Calculated properties

Compound  Symmetry  System  Method  Remark  Result  measured
ordered W0.25Mo0.75Se0.5Te1.5  -  neutral W-on-Te antisite defect (W_{Te}) (site 5 of 6) in a sheet, 24-atom supercell, referenced to the pure elements  rVV10  -  E_f 3.88 eV  -
gray As  R-3m  -  r²SCAN+D3(BJ)  -  volume per atom 21.6 Å3/atom  volume = 21.53 Å³/atom (diffraction)
Cu3TeS3Cl  R3m  neutral Cu-site vacancy (V_{Cu}), 32-atom supercell, referenced to the pure elements  GGA-PBE  -  E_f 0.48 eV  -
InGaO3  R-3  (0001) slab, film 19.1 angstroms in thickness  PBE+D3(BJ)  -  IP 6.21 eV  -
WTiMo2S8  P-6m2  neutral Ar interstitial (Ar_{i}), 36-atom supercell, referenced to the pure elements  r²SCAN+D3(BJ)  -  E_f 1.97 eV  -
SrZn2Sb2  P-3m1  -  GGA-PBEsol  -  heat of formation -0.47 eV/atom  -
4H-Au  -  (0001) slab, film 16.7 angstroms in thickness  rSCAN  -  theoretical E_gap 0.00 eV  bulk Au (Fm-3m): band gap = 0 eV (a metal, no gap)
ordered Hf0.5Zr0.5S2  P2/m  -  optB88-vdW  -  volume per atom 22.6 Å3/atom  -
theta-Al2O3  -  neutral Al-site vacancy (V_{Al}) (6-fold site), supercell of 30 atoms, under oxygen-rich conditions  SCAN  doubtful: it includes the strain energy of another functional's geometry  E_f 4.80 eV  -
PtPb  P6_3/mmc  (10-10) slab, film 14.9 angstroms in thickness  GGA-PBEsol  -  theoretical E_gap 0.00 eV  -
Zr2SnGeO8  I-42m  -  GGA-PBE  -  CBM effective mass 0.42 m₀  -
ordered In0.8Ga0.2Sb0.6P0.4  Imm2  -  GGA-PBEsol  -  heat of formation -0.12 eV/atom  -
MoFePt2  P4/mmm  (110) slab, film 5.7 angstroms in thickness  GGA-PBEsol  doubtful  spin polarisation near the Fermi level -37.87 %  -
La8O4SeS7  P1  -  MACE-MPA-0 (machine-learned potential)  -  volume per atom 23.0 Å3/atom  -
CaF2  Pnma  (010) slab, film 3.6 angstroms in thickness  LDA  doubtful: it includes the strain energy of another functional's geometry  surface energy 0.60 J m-2  CaF2 (phase not stated): surface energy = 0.45 J/m² (78 K)
α-cristobalite SiO2  P4_12_12  (001) slab, film 10.6 angstroms in thickness  r²SCAN  -  IP 8.41 eV  SiO2 (amorphous): ionisation energy = 9.4 eV
PbSi5C6  P3m1  neutral C-site vacancy (V_{C}) (site 5 of 6), 36-atom supercell, referenced to the pure elements  GGA-PBE  -  E_f 4.25 eV  -
ZrSSe  P3m1  neutral S-site vacancy (V_{S}), calculated in a cell of 27 atoms  r²SCAN+D3(BJ)  -  mean outward relaxation of the nearest neighbours around the defect 0.347 Å; largest displacement of a host atom 0.348 Å  -
Mg6SiSnGe  Imm2  -  PET-OMAD-S (machine-learned potential)  -  G_Hill 31.75 GPa; E_Hill 77.86 GPa; highest Γ-point phonon frequency of the simulation cell 293.1 1/cm; formation energy referenced to the Immm phases of Mg6SiGe2 and Mg6SiSn2 6.580 meV per atom; Voigt-Reuss-Hill Poisson ratio ν_VRH 0.226; polycrystalline longitudinal elastic wave velocity vl 5.488 km s⁻¹  -
V2AlC MAX phase  P6_3/mmc  (11-20) slab, film 7.2 angstroms in thickness  SCAN  doubtful: it includes the strain energy of another functional's geometry  surface energy 3.03 J m-2  -
HfZr3O8  Immm  (001) surface, 10.4 Å film  AM05  -  theoretical E_gap 2.58 eV  -
alpha-Ga2O3  R-3c  (0001) slab, film 6.7 angstroms in thickness  GGA-PBE  doubtful: it includes the strain energy of another functional's geometry  surface energy 1.01 J m-2  -
MgGeO3  C2/m  -  GGA-PBE  -  volume per atom 11.4 Å3/atom  MgGeO3 (C2/c): volume = 10.88 Å³/atom (293 K, diffraction)
CsCl-type CsBr  Pm-3m  (110) slab, film 15.0 angstroms in thickness  SCAN  -  conduction band minimum below the vacuum level 0.73 eV  -